Simulation summary

Experiment gives Co2 Pu1 (Fd-3m) a volume of 14.55 Å³/atom (diffraction). According to DFT (PBEsol), Co2 Pu1 (Fd-3m) (remark: doubtful) has an atomic volume of 13.8 Å³ per atom.
In the lab, unstrained MnAl6 (Cmcm) shows a band gap of 0 eV (metallic, no gap). At the HSE06 hybrid DFT level, MnAl6 (Cmcm) (+2.4% shear strain between [001] and [100]) shows a calculated VBM–CBM gap of 0.00 eV.
According to optB88-vdW, CsAgBr2 (P4/nmm) has a m_h* (harmonic average over directions) of 1.051 mₑ.
According to r²SCANh, C4H5NO3 (P212121) has a calculated VBM–CBM gap of 5.55 eV.
According to SevenNet-l3i5 (machine-learned potential), K1 O2 Ta1 (R3m) has an atomic volume of 12.8 Å³ per atom.
At the r²SCAN+D3(BJ) level, Cu1 S2 Zn1 (P3m1) shows a calculated VBM–CBM gap of 0.00 eV.
At the DFT-LDA level, Pt3 S1 Se9 Zr2 (Cm) shows a m_h* (harmonic average over directions) of 0.913 mₑ.
At the EAM (force field) level, Co1 Fe4 Pt3 (P4/mmm) shows a bulk modulus of 161 GPa.
At the vdW-DF-C09 level, manganese triiodide (P63/mcm) shows a maximum site-projected spin moment of 3.717 μ_B.
According to DFT (PBEsol), Fe3 Ir8 (C2/m) (shear strain of +1.12% between the [001] and [010] directions) has a mean nearest-neighbor separation of 2.634 Å, a shortest Fe–neighbor distance in the first coordination shell of 2.616 Å and a distance from Fe to its farthest first-shell neighbor of 2.682 Å.
According to SCAN, Ga1 N6 Sc5 (C2/m) (biaxially strained by +3% in the (001) plane, cell otherwise fixed) (remark: doubtful) has a conduction-band effective mass of 0.34 mₑ.
According to DFT (PBEsol), Au1 Bi1 Sr1 (P-6m2) has a Θ_D (elastic) of 157.4 K.